Simulation summary

At the MS0 level, Al5As2Sb3 (space group I-4m2) (-1% biaxial strain in the (001) plane) shows an energy relative to the unstrained cell of 1.766 meV/atom and a mean in-plane stress, positive in tension of -1.046 GPa. At the r2SCAN+SOC level, ordered ZnS₀.₂₅Se₀.₂₅Te₀.₅ (space group P3m1) shows a mean electron effective mass of 0.15 m_e. At the r²SCAN level, TaTiGe (space group P6̄2m) shows a volume of 16 Å³/atom. According to r2SCAN+D3(BJ), NaAs3 (space group R-3m) (remark: doubtful: it includes the strain energy of another functional's geometry) has a formation energy of 0.3 eV/atom. At the PBEsol level, Co₂Cd₂Ge (space group P3̄m1) (remark: without LO-TO splitting) shows a highest zone-center phonon frequency of 267 cm-1. At the PBEsol level, CsNa2BN2 (space group I4/mmm) shows a theoretical smallest direct gap of 2.663 eV. At the WC level, Pt₂NiIn (space group P4/mmm) shows a net magnetic moment of 0.1 μB/atom. According to PBEsol, Mg5S4Te (space group I-4m2) (+2% biaxial strain in the (001) plane) has a lowest optical phonon at the zone centre (negative if imaginary) of 50.84 cm⁻¹, a mean electronic relative permittivity of 4.569, a long-wavelength refractive index (mean over directions) of 2.138 and a birefringence (extraordinary less ordinary index) of -0.004. At the r²SCAN level, ordered ScTe₀.₅S₀.₅ (space group P6₃/mmc) shows a formation energy of -1.8 eV/atom. According to PBEsol, ordered Ba₀.₇₅Ca₀.₂₅Te (space group Cmmm) (-1% biaxial strain in the (001) plane) has a static dielectric constant of 14. At the r²SCAN level, TaSi (space group Immm) shows a volume of 16 Å³/atom. According to PET-OMat-S (machine-learned potential), LaScO₂S (space group P4mm) has a bulk modulus of 90 GPa. At the PBEsol level, Mg₄CdZnO₆ (space group P3̄m1) (-2.4% uniaxial strain along [0001]) shows a theoretical smallest direct gap of 2.353 eV. At the EAM (force field) level, AlMo₇ (space group P4/mmm) shows an elastic constant C44 of 93.01 GPa, a Poisson's ratio (Hill average) of 0.294, a longitudinal speed of sound in a polycrystal of 6.119 km/s, a transverse speed of sound in a polycrystal of 3.303 km/s and an elastic Debye temperature of 437.0 K. According to GFN1-xTB (tight binding), zinc-blende GaN (space group F-43m) (at 12 GPa) (remark: without LO-TO splitting) has a highest zone-center phonon frequency of 477 cm-1. Measurements on GaN (F-43m) at ambient pressure find a highest zone-centre phonon of 552 cm⁻¹. At the r2SCAN+rVV10 level, ScTlSnBr₆ (space group P312) shows a formation energy of -1.5 eV/atom. At the r2SCAN+D3(BJ) level, CsMg₄PAs₂ (space group P4/mmm) (at 3 GPa) shows a lowest optical phonon at the zone centre (negative if imaginary) of 64.43 cm⁻¹, a mean electronic relative permittivity of 6.579 and a long-wavelength refractive index (mean over directions) of 2.565. At the LDA level, OsO₄ (space group I4̄2m) (at 4 GPa) (remark: without LO-TO splitting) shows a highest zone-center phonon frequency of 1019 cm-1. At the r²SCAN level, Sn₅Si₂C (space group P3m1) shows a volume of 26 Å³/atom. According to PBEsol, Sc₃CoAl₃Si₂ (space group P6̄2m) has an elastic constant C33 of 208.6 GPa, an elastic constant C44 of 113.7 GPa, a Poisson's ratio (Hill average) of 0.188, a longitudinal speed of sound in a polycrystal of 7.891 km/s, a transverse speed of sound in a polycrystal of 4.891 km/s and an elastic Debye temperature of 635.5 K. At the SevenNet-l3i5 (machine-learned potential) level, Sb₂Al₂N₃P (space group P3m1) (remark: doubtful: it relaxed to a cell whose proportions differ from the given one's by over 8%) shows an elastic constant C11 of 224.4 GPa, an elastic constant C12 of 122.3 GPa, an elastic constant C13 of 92.12 GPa, an elastic constant C33 of 242.5 GPa and an elastic constant C44 of -18.20 GPa. At the PBEsol level, Hf₂CB (space group P4/nmm) shows a density of states within about 0.2 eV of the Fermi level of 0.325 states/eV per atom. At the PBEsol level, scheelite LuVO₄ (at 10 GPa) shows a volume of 11 Å³/atom. Experiment gives LuVO4 (I41/amd) at ambient pressure a volume of 12.80 Å³/atom (298 K, diffraction). According to G0W0+BSE, C₂BiO₃ (space group C2/m) has a binding energy of the lowest direct exciton of 1.596 eV and a refractive index at 589 nm with excitons of 2.177. At the rVV10 level, ZrSn₂S₅Se (space group P3m1) (-0.8% biaxial strain in the (0001) plane) shows a lowest optical phonon at the zone centre (negative if imaginary) of 21.38 cm⁻¹. According to r²SCAN, ZnMoN₂ (space group P6₃/mmc) has a density of 8.007 g/cm³, a mean distance to the nearest neighbour of 2.134 Å, a lattice constant a of 2.909 Å, a lattice constant c of 10.72 Å and a mean distance from the Zn site to its 6 nearest neighbours of 2.178 Å. According to HSE06, HgZn3S2Se2 (space group Pm) (+3% uniaxial strain along [100]) has a lowest optical phonon at the zone centre (negative if imaginary) of 36.31 cm⁻¹. According to HSE06, Pb4GeSn3 (space group Amm2) (-2.4% biaxial strain in the (010) plane) has a density of states within about 0.2 eV of the Fermi level of 0.114 states/eV per atom, an energy relative to the unstrained cell of 9.725 meV/atom and a mean in-plane stress, positive in tension of -1.801 GPa. At the LDA level, MnFeInGa (space group Pmmm) (remark: doubtful: it includes the strain energy of another functional's geometry) shows an energy of mixing from MnFeGa2 and MnFeIn2 in the P4/mmm structure of 52.84 meV/atom. At the PET-OMat-S+D3(BJ) (machine-learned potential) level, YTeCl (space group P4/nmm) shows a bulk modulus of 68 GPa. At the PET-OMAD-S (machine-learned potential) level, ordered RbSbS₀.₅TeSe₀.₅ (space group P1) shows a formation energy of -0.6 eV/atom. According to PBEsol, CaZnP (space group C2/m) (+2% uniaxial strain along [010]) (remark: without LO-TO splitting) has a highest zone-center phonon frequency of 286 cm-1.